{"formula": "InAl2PAs2", "sg": "No. 119", "case": "(100)-oriented surface, 4.1 Å thick film", "xc": "HSE06@PBE", "ionization energy [eV]": 5.68}
{"formula": "SnSi5Ge2C4", "sg": "Pm", "xc": "PBEsol", "remark": "doubtful: it includes the strain energy of another functional's geometry", "ΔH_mix relative to SnSi5Ge6 (Pm) and SnSi5C6 (Pm) [meV per atom]": 363.7}
{"formula": "zinc-blende gallium phosphide", "case": "neutral gallium vacancy, 32-atom simulation cell, Ga-rich chemical potentials", "xc": "AM05", "remark": "doubtful: it includes the strain energy of another functional's geometry", "formation energy [eV]": 4.46}
{"formula": "wurtzite zinc selenide", "sg": "No. 186", "case": "(11-20)-oriented surface, 4.0 Å thick film", "xc": "WC", "ionization energy [eV]": 6.00, "measured": "ZnSe (phase not stated): ionisation energy = 6.82 eV (photothreshold)"}
{"formula": "Si5Ge4Sn", "sg": "No. 44", "case": "neutral silicon-on-tin antisite, 50-atom supercell, referenced to the pure elements", "xc": "PBE", "formation energy [eV]": -0.37}
{"formula": "Al6P5N", "sg": "P31m", "case": "neutral P vacancy (site 2 of 2), 36-atom cell", "xc": "r2SCAN", "remark": "doubtful", "net μ_spin per cell [μ_B]": 0.247, "maximum site-projected spin moment [μ_B]": 0.018}
{"formula": "magnesium zinc oxide (MgZnO2)", "sg": "No. 156", "xc": "HSEsol", "computed maximum gap around the Fermi energy [eV]": 3.408, "computed highest occupied to lowest unoccupied eigenvalue gap [eV]": 3.408, "measured": "MgZnO2 (alloy, P63mc): band gap = 4.5 eV (film)"}
{"formula": "PbICl", "case": "sheet", "xc": "PBEsol", "remark": "doubtful", "ionization energy [eV]": 6.61}
{"formula": "potassium indium sulfide (KInS2)", "sg": "No. 122", "case": "(110)-oriented surface, 5.1 Å thick film", "xc": "PBEsol", "electron affinity (EA) [eV]": 2.35}
{"formula": "KCaCO3F", "sg": "No. 187", "case": "(11-20)-oriented surface, 5.2 Å thick film", "xc": "LDA", "ionization energy [eV]": 5.92}
{"formula": "yttrium niobate", "sg": "No. 4", "case": "neutral niobium vacancy, 24-atom supercell, referenced to the pure elements", "xc": "SCAN", "remark": "doubtful: it includes the strain energy of another functional's geometry", "formation energy [eV]": 15.30}
{"formula": "Pb4S3Se", "sg": "No. 166", "case": "(11-20)-oriented surface, 10.7 Å thick film", "xc": "SevenNet-l3i5 (machine-learned potential)", "surface energy per unit area [J/m²]": 0.39}
{"formula": "CsSbF6", "sg": "R-3", "case": "(11-20) surface, 7.6 Å film", "xc": "r2SCAN+D3(BJ)", "ionization energy [eV]": 10.02}
{"formula": "hexagonal LiO", "sg": "P63/mmc", "case": "(11-20) surface, 7.9 Å film", "xc": "PW91", "electron affinity (EA) [eV]": 2.79}
{"formula": "K2PtSi2", "sg": "P-3m1", "case": "(11-20) surface, 5.7 Å film", "xc": "PBE", "electron affinity (EA) [eV]": 2.64}
{"formula": "W3Ge2Si4", "sg": "No. 42", "case": "neutral silicon vacancy (next to 2 Ge, 3 Si and 5 W), 27-atom simulation cell", "xc": "PBE", "DOS within ~0.4 eV of EF [states/eV per atom]": 0.337}
{"formula": "fcc silver", "case": "(001)-oriented surface, 10.1 Å thick film", "xc": "vdW-DF", "DOS within ~0.2 eV of EF [states/eV per atom]": 0.271}
{"formula": "Co2C", "sg": "Pnnm", "case": "(100) surface, 6.5 Å film", "xc": "WC", "magnetic moment [μ_B/atom]": 0.31}
{"formula": "potassium tetrafluoroaurate", "sg": "No. 140", "case": "oxygen at the fluorine position, on 1 of 16 sublattice sites", "xc": "PBE", "energy of substitution [eV]": 2.80}
{"formula": "gallium aluminum phosphide (GaAl4P5)", "sg": "No. 160", "case": "(11-20)-oriented surface, 3.9 Å thick film", "xc": "PBE+D4", "ionization energy [eV]": 6.23}
{"formula": "gold(III) oxide", "sg": "No. 43", "case": "neutral oxygen vacancy (2-fold site), 30-atom simulation cell", "xc": "PBE", "mean outward displacement of first-shell atoms from the defect site [Å]": -0.181, "maximum displacement of a host atom from its unrelaxed position [Å]": 0.213}
{"formula": "Na2LiSbO4", "sg": "No. 187", "case": "neutral lithium-on-sodium antisite, -1% biaxial strain in the (0001) plane of the ordered structure, 32-atom supercell, referenced to the pure elements", "xc": "SevenNet-0 (machine-learned potential)", "formation energy [eV]": -0.31}
{"formula": "tungsten molybdenum oxide (WMoO6)", "sg": "No. 99", "case": "niobium at the tungsten position, on 1 of 4 sublattice sites", "xc": "rev-vdW-DF2", "remark": "doubtful", "net μ_spin per cell [μ_B]": 0.111, "maximum site-projected spin moment [μ_B]": 0.008}
{"formula": "SnSiGe2", "sg": "No. 115", "case": "neutral silicon vacancy, 32-atom supercell, referenced to the pure elements", "xc": "LDA", "formation energy [eV]": 2.20}
{"formula": "B1 zinc oxide", "case": "(110)-oriented surface, 6.0 Å thick film", "xc": "PBEsol", "remark": "doubtful: the gap is so narrow that the bands may be crossed or inverted", "computed energy gap [eV]": 0.02, "measured": "bulk ZnO (hexagonal): band gap = 3.3 eV (4 K, direct)"}
{"formula": "tungsten molybdenum silicide (WMoSi4)", "case": "slab model of the (100) surface, ~8 Å thick ({001} of the parent tetragonal lattice), outermost Si replaced by Ge", "xc": "PBE", "average nearest-neighbor distance [Å]": 2.623, "vertical distance between the top and bottom atoms [Å]": 6.780, "distance from a substituent to the closest unsubstituted atom of the slab [Å]": 2.703}
{"formula": "monoclinic indium monoselenide", "case": "nanosheet, 3-layer", "xc": "r2SCAN+D3(BJ)", "remark": "doubtful", "average spacing between adjacent layers [Å]": 4.724}
{"formula": "Al2CS", "sg": "R3m", "case": "(11-20) surface, 3.4 Å film", "xc": "PBEsol", "vacuum work function [eV]": 4.71}
{"formula": "BiSbI6", "sg": "No. 146", "xc": "MACE-MPA-0+D3(BJ) (machine-learned potential)", "ΔHf [eV per atom]": -0.77}
{"formula": "zirconium titanium nitride (ZrTiN2)", "sg": "No. 166", "case": "(10-10)-oriented surface, 5.3 Å thick film", "xc": "PBE", "vacuum work function [eV]": 3.31}
{"formula": "YSc2AlN4", "sg": "Pmm2", "xc": "PBE", "hole effective mass (harmonic mean over directions) [m_e]": 0.305}
{"formula": "In3SbS2Se4", "sg": "No. 8", "case": "arsenic at the selenium position (site 4 of 4), doped with 25% arsenic", "xc": "LDA", "remark": "doubtful", "net μ_spin per cell [μ_B]": 0.000, "maximum site-projected spin moment [μ_B]": 0.000}